Simulation summary

crystal	symmetry	system	theory	remark	result	measured
Mg3Rh3Ge	R-3m	-	LAK	-	calculated E_gap 0.00 eV	-
gallium tantalate	F-43m	-	WC	without LO-TO splitting	highest phonon wavenumber at q = 0 (without LO–TO splitting) 1037 cm^-1	-
CsAgCaTe2	I-4m2	-	BLYP	doubtful: it includes the strain energy of another functional's geometry	enthalpy of formation -1.12 eV per atom	-
B2AsP	R3m	superlattice with 4/4 periodicity	r²SCAN	-	atomic volume 12.7 Å³/atom	-
LiGaSSe	I2_12_12_1	-3% isotropic strain within the (010) plane	r²SCAN	without LO-TO splitting	highest phonon wavenumber at q = 0 (without LO–TO splitting) 385 cm^-1	-
AuInS2	P-4m2	-	RPA@r2SCAN	-	enthalpy of formation -0.39 eV per atom	-
CaLaAuZn	F-43m	-	vdW-DF-cx	-	lowest q = 0 optical phonon frequency ν_opt (minus sign if imaginary) 66.80 cm^-1	-
Pd2In	P-1	-	r2SCAN+SOC	-	mean density of states in a window of roughly ±0.4 eV centred on EF 0.311 states/eV per atom	-
RbLiZnF6	P312	lattice fixed to that of RbLiHgF6	WC	doubtful: a missing or small moment may come from starting with too little spin, or none	lowest q = 0 optical phonon frequency ν_opt (minus sign if imaginary) 52.52 cm^-1	-
Ni2AuCd	P4/mmm	+1% uniaxial strain along [100]	r2SCAN+SOC	-	mean density of states in a window of roughly ±0.2 eV centred on EF 0.866 states/eV per atom; average electron speed at the Fermi level 2.993 10⁵ m/s; strain energy 0.141 meV per atom; uniaxial normal stress (compression negative) 0.626 GPa	-
Be3SO2	Cmc21	-	vdW-DF3-opt2	doubtful	directional harmonic mean hole mass ⟨1/mh*⟩⁻¹ 1.542 m_e	-
SrMgC2O6	R-3	+2% biaxial strain in the (0001) plane	r2SCAN+D3(BJ)	-	static dielectric constant ε0 9.2	-
NbPdZn2	P4/mmm	-	PBEsol	doubtful: it relaxed to a cell whose proportions differ from the given one's by over 8%	elastic Debye temperature θD 324.1 K	-
gadolinium oxyfluoride	P4/nmm	-	HSE06	-	calculated E_gap 3.81 eV	-
nitrogen dioxide	Im-3	under an applied pressure of 4 GPa	PET-MAD-S 1.6+D3(BJ) (machine-learned potential)	without LO-TO splitting	highest phonon wavenumber at q = 0 (without LO–TO splitting) 1806 cm^-1	NO2 (Im-3) at ambient pressure: highest zone-centre phonon 1724 cm⁻¹ (Raman)
A15 V3Sn	Pm-3n	ε_[110] = -1.5%, uniaxial	GAM	-	atomic volume 15.2 Å³/atom	unstrained V3Sn (Pm-3n): volume 15.35 Å³/atom (diffraction)
Sr2Li2AsPO8	Amm2	-	r²SCAN	-	calculated E_gap 4.47 eV	-
B19 MoPt	-	-2.4% biaxial strain parallel to (010), zero out-of-plane strain	r2SCAN+SOC	-	mean density of states in a window of roughly ±0.2 eV centred on EF 0.672 states/eV per atom; average electron speed at the Fermi level 3.724 10⁵ m/s; strain energy 42.51 meV per atom; mean in-plane stress (negative in compression) -19.84 GPa	-
Y3IrZn2Al3	P-62m	-	r²SCAN	-	enthalpy of formation -0.70 eV per atom	-
NbTa2Mo	Fm-3m	on the lattice of NbW2Mo	r²SCAN	-	mean density of states in a window of roughly ±0.2 eV centred on EF 0.979 states/eV per atom; average electron speed at the Fermi level 6.508 10⁵ m/s; isotropically averaged Drude plasma energy 8.964 eV; mean ρ0 × λ over crystal directions 4.717 10⁻¹⁶ Ω m²	-
27R-silicon carbide	R3m	ε_[0001] = -1%, uniaxial	PBEsol	-	lowest q = 0 optical phonon frequency ν_opt (minus sign if imaginary) 98.85 cm^-1; average ε∞ 7.169; zero-frequency electronic refractive index (directional average) 2.677; birefringence n∥ − n⊥ relative to the optic axis 0.041	unstrained SiC (3C, F-43m): electronic permittivity 6.52 (300 K); unstrained SiC (6-layer polytype, P63mc): size of the birefringence 0.043 (at 589 nm, Thibault's sodium-light value); unstrained SiC (α, wurtzite, P63mc): refractive index 2.7 (at 420 nm, close to bandgap wavelength)
Zr4Si3GeTe2Se2	Fmm2	-	HSE06	-	calculated E_gap 0.00 eV	-
Ti3NbMoGa3	P4mm	-	SevenNet-l3i5 (machine-learned potential)	doubtful: it relaxed to a cell whose proportions differ from the given one's by over 8%	lowest q = 0 optical phonon frequency ν_opt (minus sign if imaginary) 99.84 cm^-1	-
titanium ditelluride	Fd-3m	-	HSE06	-	atomic volume 28.0 Å³/atom	TiTe2 (P-3m1): volume 26.76 Å³/atom (diffraction)
Y3GaN	Pm-3m	-	vdW-DF2	-	enthalpy of formation -0.99 eV per atom	-
lead(II) oxide	Imm2	+0.8% isotropic strain within the (001) plane	B1WC	-	calculated E_gap 2.05 eV	unstrained PbO (phase not stated): band gap 2.8 eV
Na2PdH6	Fm-3m	uniaxial [001] strain of +3%, laterally clamped	PBEsol	-	static dielectric constant ε0 7.9	-
Sr2CdI6	P-31m	under an applied pressure of 1.5 GPa	PET-OMat-S+D3(BJ) (machine-learned potential)	-	atomic volume 38.4 Å³/atom	-
AuAlTe2	I-42d	-	LAK	-	calculated min. direct gap 0.630 eV	-
LiZrPtGa	F-43m	+1.5% biaxial strain in the (001) plane	SCAN+rVV10	-	strain energy 3.859 meV per atom; mean in-plane stress (negative in compression) 2.769 GPa	-
H2Sn2SOI2	Cm	-	DSH	-	calculated E_gap 2.79 eV	-
Sr2MnO3	Immm	uniaxial [010] strain of +1%, laterally clamped	MS1	-	mean density of states in a window of roughly ±0.2 eV centred on EF 0.127 states/eV per atom; spin polarization P close to the Fermi level 11.35 %; largest local magnetic moment (spin contribution) 3.218 μB	-